Simulation summary

Formula; Space group; Method; Cell volume per atom [Å³/atom]; experiment
Ba₂FeCrF₉; P2₁; PBE+U; 15.8; -
SnO₂; P6₂22; PBEsol+D3(BJ); 22.1; SnO2 (P42/mnm): volume 11.97 Å³/atom (diffraction)